Computed values

SbS2 in C2, monoclinic, on the lattice of AsS2
functional: HSE06+D3(BJ)
calculated smallest direct gap: 1.748 eV

C2Si3 in C2/m, monoclinic
functional: DFT-HSE06
density of states within about 0.2 eV of the Fermi level: 0.104 states/eV per atom

CuAu-I-type MnPt, -0.8% uniaxial strain along [001]
functional: MACE-MPA-0 (machine-learned potential)
highest zone-centre vibration of the computed cell: 227.0 cm⁻¹
energy relative to the unstrained cell: 0.323 meV/atom
uniaxial stress, positive in tension: -0.821 GPa

Hg3SSe2 in P3m1, -1.6% uniaxial strain along [11-20]
functional: PBE0
volume: 28 Å³/atom

CdMg3Te4 in P-43m, cubic, at 4 GPa
functional: DFT-r2SCAN
lattice constant a: 6.300 Å
density: 4.620 g/cm³
mean distance to the nearest neighbour: 2.721 Å
shortest distance from Te to its first shell of neighbours: 2.714 Å
longest distance from Te to its first shell of neighbours: 2.770 Å
change in volume: -8.276 %

Bi2Ca3Ba3SbH3 in R32, rhombohedral
functional: SevenNet-0 (machine-learned potential)
volume: 30 Å³/atom

RbClF6 in R-3m, rhombohedral, on the lattice of RbBrF6
functional: DFT-HSE06
calculated smallest direct gap: 4.560 eV

AuKBaF6 in C2, monoclinic
functional: SevenNet-0 (machine-learned potential)
remark: without LO-TO splitting
top optical phonon: 576 cm-1

rhombohedral NbLiO3 in R3c, rhombohedral
functional: DFT-r2SCAN
volume: 11 Å³/atom
observed: volume 10.61 Å³/atom (293 K, diffraction)

VN2S6 in R3, rhombohedral
functional: r2SCAN+D3(BJ)
lattice constant a: 5.519 Å
lattice constant c: 17.61 Å
density: 2.909 g/cm³
mean distance to the nearest neighbour: 1.765 Å
shortest distance from V to its first shell of neighbours: 2.307 Å
longest distance from V to its first shell of neighbours: 2.314 Å

AuAgI2 in P6_3/mmc, hexagonal
functional: r2SCAN0
calculated band gap: 3.2 eV

In3AlGeO8 in Cm, monoclinic, on the lattice of AlGa3GeO8
functional: DFT-PBEsol
lowest optical phonon at the zone centre (negative if imaginary): 51.71 cm⁻¹
mean electronic relative permittivity: 4.270
long-wavelength refractive index (mean over directions): 2.067

ZnMgTi2Lu4N2 in I4/mmm, tetragonal, on the lattice of Sc4Ti2MgZnN2
functional: DFT-PBEsol
lowest optical phonon at the zone centre (negative if imaginary): -50.55 cm⁻¹

Al2CuAgS4 in I-42m, tetragonal
functional: PET-OMat-S+D3(BJ) (machine-learned potential)
shear modulus (Hill average): 24.29 GPa
Young's modulus (Hill average): 66.38 GPa
elastic constant C11: 102.2 GPa
elastic constant C12: 74.93 GPa
elastic constant C13: 71.08 GPa
elastic constant C33: 107.8 GPa

Pt2Mn3 in P4/mmm, tetragonal, +2% uniaxial strain along [100], other dimensions held
functional: DFT-r2SCAN
remark: not the ground state; doubtful
lowest optical phonon at the zone centre (negative if imaginary): 55.20 cm⁻¹

RhV in Cmmm, orthorhombic, +1.6% uniaxial strain along [001], other dimensions held
functional: DFT-HSE06
calculated band gap: 0.0 eV

Li2ZnGeS4 in I-42m, on the lattice of Li2ZnGeSe4
functional: DFT-HSE06
calculated smallest direct gap: 2.869 eV
observed: unstrained Li2ZnGeS4 (β, monoclinic, Pc): band gap 3.49 eV

Ga5BN6 in P3m1
functional: GAM
mean electron mass: 0.22 m_e

Au2SrO2 in I4_1/amd, tetragonal
functional: SevenNet-l3i5 (machine-learned potential)
remark: without LO-TO splitting
top optical phonon: 522 cm-1

SnMgCu2S4 in I-42m, tetragonal
functional: DFT-r2SCAN
density: 4.012 g/cm³
mean distance to the nearest neighbour: 2.343 Å
lattice constant a: 5.523 Å
lattice constant c: 10.81 Å
mean distance from the Mg site to its 4 nearest neighbours: 2.453 Å

AuCsF6 in R-3, rhombohedral, -3% biaxial strain in the (10-10) plane
functional: r2SCAN+D3(BJ)-ATM
static permittivity: 4

TiV4W in F-43m
functional: TM
density of states within about 0.2 eV of the Fermi level: 1.606 states/eV per atom

PtHf3Se8 in P-3m1, trigonal
functional: MS-B86bl
calculated band gap: 0.4 eV

CoPt4 in I4/m
functional: revTPSS
net moment: 0.6 μB/atom

SnCaCu2Se3S in Cm, monoclinic
functional: MS-PBEl
remark: doubtful
hole mass (harmonic mean over directions): 0.758 m_e

Zn2BeSSe2 in Imm2, orthorhombic
functional: DFT-PBEsol
bulk modulus: 74 GPa

AlGaZnO4 in R3m
functional: DFT-PBEsol
static permittivity: 14

Au3FrS2 in P-3m1, trigonal
functional: DFT-PBEsol
energy of formation: -0.4 eV/atom

InY3O in Pm-3m, cubic
functional: optB86b-vdW
density of states within about 0.2 eV of the Fermi level: 0.574 states/eV per atom

SiO2 in P6322, +1.12% shear strain between [11-20] and [1-100]
functional: GW (G0W0 from HSE06)
calculated band gap: 9.2 eV
observed: unstrained SiO2 (amorphous, fused silica): band gap 9.0 eV (298 K)

trigonal BaSi2
functional: DFT-r2SCAN
phonon-limited resistivity at 300 K: 32 μΩ cm

Ag3KSe2 in P-3m1, trigonal
functional: DFT-r2SCAN
volume: 30 Å³/atom
observed: Ag3KSe2 (C2/m): volume 23.98 Å³/atom (diffraction)